DFT results

triclinic MgAl2SeS2Te (space group P1)
functional: mBJ
remark: doubtful
hole mass (harmonic mean over directions): 1.232 m_e

hexagonal Nb2Mo3N5 (space group P-6m2)
functional: DFT-r2SCAN
volume: 10 Å³/atom

monoclinic Ba2Bi2O2Se3 (space group C2/m)
functional: DFT-PBEsol
volume: 26 Å³/atom
measured: Ba2Bi2O2Se3 (P21/c): volume 26.45 Å³/atom (295 K, diffraction)

tetragonal Zr2Pt2GaSb (space group I-42d), at 1 GPa
functional: DFT-HSE06
calculated smallest direct gap: 1.442 eV

Hf4SnC2As (space group P-6m2)
functional: DFT-r2SCAN
phonon-limited resistivity at 300 K: 19 μΩ cm

monoclinic Ag2Cu3 (space group C2/m)
functional: DFT-HSE06
volume: 15 Å³/atom

Zr2N2O (space group I4/mmm)
functional: DFT (LDA)
volume: 17 Å³/atom

tetragonal WCo2Ni (space group P4/mmm)
functional: DFT-r2SCAN
remark: without LO-TO splitting
highest zone-center phonon frequency: 258 cm-1

orthorhombic Cu2SnSiO6 (space group Pmm2), with the lattice vectors of Cu2SnGeO6
functional: HSEsol
calculated band gap: 2.6 eV

rhombohedral Ga6ScAlO12 (space group R-3)
functional: DFT-PBEsol
hole mass (harmonic mean over directions): 2.278 m_e
shear modulus (Hill average): 73.92 GPa
Young's modulus (Hill average): 197.8 GPa
elastic constant C11: 301.3 GPa
elastic constant C12: 147.2 GPa
elastic constant C13: 162.1 GPa

PdInAu2Sn2 (space group R3m)
functional: HSEsol
calculated band gap: 0.0 eV

rhombohedral CaCuF6 (space group R-3)
functional: DFT-HSE06
remark: doubtful: the average over energy may be far from the value at the Fermi level itself, and can even change the other way
density of states within about 0.2 eV of the Fermi level: 0.615 states/eV per atom

monoclinic NaAlP2S6 (space group C2)
functional: PET-MAD-S 1.6+D3(BJ) (machine-learned potential)
shear modulus (Hill average): 17.94 GPa
Young's modulus (Hill average): 44.89 GPa
highest zone-centre vibration of the computed cell: 545.1 cm⁻¹
Poisson's ratio (Hill average): 0.251

trigonal Co2AlGe2 (space group P-3m1)
functional: DFT (LDA)
volume: 13 Å³/atom

trigonal La2Ag2SiZn (space group P3m1)
functional: HSE03
density of states within about 0.2 eV of the Fermi level: 0.760 states/eV per atom

ScCoIr2B2 (space group Cccm), +2% biaxial strain in the (010) plane
functional: DFT (LDA)
density of states within about 0.4 eV of the Fermi level: 0.491 states/eV per atom

zincblende strontium oxide (space group F-43m)
functional: DFT-HSE06
calculated smallest direct gap: 4.755 eV
measured: SrO (NaCl structure, Fm-3m): smallest direct gap 5.79 eV (2 K, at X)

orthorhombic GaAlBP3 (space group Imm2)
functional: DFT-PBEsol
volume: 17 Å³/atom

scheelite lutetium niobate (space group I41/a)
functional: MACE-MPA-0 (machine-learned potential)
highest zone-centre vibration of the computed cell: 774.2 cm⁻¹

orthorhombic Cr2FeAl (space group Pmmm), biaxially strained by -1.2% in the (001) plane
functional: PET-OMat-S (machine-learned potential)
remark: without LO-TO splitting
highest zone-center phonon frequency: 415 cm-1

tetradymite-type Bi2Te2Se
functional: DFT (LDA)
lowest optical phonon at the zone centre (negative if imaginary): 42.52 cm⁻¹

rhombohedral vanadium diselenide (space group R-3m)
functional: DFT (LDA)
net magnetic moment: 0.0 μB/atom

CaAgSeCl (space group R-3m)
functional: rVV10
calculated smallest direct gap: 1.388 eV

orthorhombic Ga3Al2AsSb4 (space group Imm2), +0.75% [010] uniaxial strain
functional: DFT-PBEsol
remark: without LO-TO splitting
highest zone-center phonon frequency: 337 cm-1